Within GW (G₀W₀@PBE), rock-salt lithium bromide (Fm3̄m, #225) is found to have a theoretical smallest direct gap of 7.450 eV. Experiment gives it a band gap of 7.6 eV.
Cu2SiP2Cl2 (Fmm2) was studied in WC, where its theoretical smallest direct gap equals 0.887 eV.
Within r2SCAN meta-GGA, BaAu₂O₄ (I4₁/a, #88) is found to have a theoretical smallest direct gap of 1.831 eV.
Within DFT (PBEsol), Al₂BiSe₄ (P4/nnc, #126) is found to have a theoretical smallest direct gap of 2.356 eV.